Simulation summary

We ran PET-OMat-S (machine-learned potential) on Al2Ga3N4P (space group Imm2) and found that its volume is 12.8 A^3/atom. We ran PET-OMat-S (machine-learned potential) on RbCuCl2 (space group P4/nmm) and found that its volume is 26.3 A^3/atom. We ran PBEsol on Cu2ZnAsS4 (space group I-42m) and found that its volume is 18.9 A^3/atom. When SrFe2C2 (space group I4/mmm) is calculated with HISS, the volume is 12.5 A^3/atom. When Ga2Al2TeS3Se2 (space group P1) is calculated with r2SCAN (remark: doubtful), the electron band mass is 0.28 m_0. We ran r2SCAN on Al3N2P (space group I-4m2) (on the lattice of Ga3N2P) (remark: without LO-TO splitting) and found that its top zone-centre optical mode is 642 cm^-1. When TaNb2Co2Mo (space group Cmmm) is calculated with PBEsol, the bulk modulus B0 is 228 GPa. Measurements on PbF2 (Pnma) find a formation enthalpy of -676.97 kJ/mol (alpha, 298.15 K). We ran r2SCAN on alpha-PbF2 (space group Pnma) and found that its ΔHf is -2.58 eV atom⁻¹. When HfSnSe2Te2 (space group C2/m) is calculated with mBEEF, the electronic density of states near the Fermi level (within about 0.2 eV) is 0.414 states/eV per atom. We ran rVV10 on Ti2AgCu (space group P4mm) (remark: doubtful: it includes the strain energy of another functional's geometry) and found that its ΔHf is -0.07 eV atom⁻¹. We ran rev-vdW-DF2 on GePbC3 (space group R-3m) and found that its ΔHf is 1.28 eV atom⁻¹. We ran r2SCAN on BaCaNi (space group P2_1/m) (+1% uniaxial strain along [100]) and found that its lattice parameter a is 6.187 angstrom, its b is 4.178 angstrom, its c is 8.363 angstrom, its D_calc is 3.687 g/cm³, its average nearest-neighbor distance ⟨dNN⟩ is 2.812 angstrom and its shortest Ni nearest-neighbour distance is 2.421 angstrom. When Sc2HfSnC (space group P4/mmm) is calculated with HSE06, the ΔHf is -0.77 eV atom⁻¹. We ran r2SCAN on Sn2Si2CGe3 (space group Amm2) (-3% uniaxial strain along [001]) and found that its volume is 21.3 A^3/atom. As measured, Ni2B (I4/mcm) has a bulk modulus of 236.8 GPa (powder, high-pressure X-ray diffraction). When Ni2B (space group P-62m) is calculated with PBEsol, the bulk modulus B0 is 276 GPa. When Pb4ZnS3Se2 (space group I4mm) is calculated with TASK, the electron band mass is 0.26 m_0. When LaScCu2O4 (space group P-3m1) is calculated with PBEsol, the static relative permittivity is 24.1. We ran r2SCAN on Mg3CdTe4 (space group P-43m) and found that its minimum optical phonon frequency ω_min at the Γ point (imaginary modes negative) is 46.28 cm^-1, its lattice thermal conductivity (κxx + κyy + κzz)/3 at room temperature is 7.591 W/(m·K) and its average lattice thermal conductivity of the isotopically pure crystal at room temperature is 7.820 W/(m·K). When paramontroseite VO2 (-1.2% biaxial strain in the (010) plane) is calculated with r2SCAN+rVV10, the net magnetic moment μ is 0.33 μB/atom. Experimentally, RuGa2 (Fddd) has an optical gap of 0.85 eV (300 K, direct). We ran WC on RuGa2 (space group Fddd) (remark: doubtful: the gap is so narrow that the bands may be crossed or inverted) and found that its calculated VBM–CBM gap is 0.12 eV. Measurements on PbO (P4/nmm) find a volume of 19.67 Å³/atom (182 K, diffraction). When PbO (space group I4/m) is calculated with rVV10, the volume is 23.2 A^3/atom. When Mg3Zn4S7 (space group R3m) is calculated with HSE06, the volume is 21.1 A^3/atom. When B3N2As (space group I-4m2) (+1.5% uniaxial strain along [110]) is calculated with r2SCAN, the strain energy Es is 2.566 meV atom⁻¹ and the applied uniaxial stress (σ > 0 for tension) is 7.011 GPa. When HfTaMn2 (space group P4/mmm) is calculated with r2SCAN-L, the net magnetic moment μ is 0.13 μB/atom. When GdHBr2 (space group P63/mmc) (on the lattice of ErHBr2) is calculated with rVV10, the average nearest-neighbor distance ⟨dNN⟩ is 2.590 angstrom and the average distance from the Gd site to its 3 nearest neighbors is 2.220 angstrom. When TiAg2Au (space group I4/mmm) is calculated with PBEsol, the net magnetic moment μ is 0.09 μB/atom. We ran HSE03 on Lu6TaO12 (space group R-3) and found that its volume is 12.9 A^3/atom. When Mg2PbSe4 (space group I-42m) is calculated with LDA, the volume is 27.0 A^3/atom. We ran PET-OMAD-S (machine-learned potential) on BaSnS2 (space group P2_1/m) and found that its minimum optical phonon frequency ω_min at the Γ point (imaginary modes negative) is 29.77 cm^-1. When LiCaBN2 (space group I-4m2) is calculated with PBEsol, the electron band mass is 0.54 m_0. We ran DSH on AlS (space group Pnnm) and found that its calculated minimum direct band gap is 3.163 eV. When Rb2NaInCl4 (space group P2/m) is calculated with vdW-DF2, the ΔHf is -1.92 eV atom⁻¹.